Simulation summary

When TiTeSe2 [Pm] (+1.2% uniaxial strain along [100]) is calculated with r2SCAN+D3(BJ), the distance from titanium to the furthest atom in its first coordination sphere is 3.090 Å and the average transverse strain is -0.160 %. We ran mBEEF on Al6Te2S [C2/m] (on the lattice of Sc6Te2S) and found that its DOS near EF (about ±0.2 eV) is 0.344 states/eV per atom. When RbNaMnF5 [Pmmm] is calculated with SevenNet-l3i5 (machine-learned potential), the minimum optical phonon frequency ω_min at the Γ point (imaginary modes negative) is -99.87 cm-1. When WOF4 [C2/c] (on the lattice of ReOF4) is calculated with rVV10, the calculated direct gap Eg,dir is 4.245 eV. When Cu4LiAl [C2/m] is calculated with vdW-DF2, the cell volume per atom is 13.5 Å^3/atom. When CrPd3As2 [Ibam] is calculated with r2SCAN+rVV10, the net magnetization is 0.38 μB per atom. When NiRhPdGa [F-43m] is calculated with TM, the DOS near EF (about ±0.2 eV) is 0.979 states/eV per atom, the average vF is 1.918 10⁵ m/s, the spin polarization P close to the Fermi level is -75.28 % and the maximum site-projected spin moment is 0.712 μB. When D019 Fe3Ga [P63/mmc] (-3% biaxial strain in the (0001) plane, other dimensions held) is calculated with r2SCAN, the spin polarization P close to the Fermi level is -43.52 % and the maximum site-projected spin moment is 2.433 μB. Experimentally, unstrained Fe3Ga (Fm-3m) has an ordered moment of 1.7 μB (for Fe).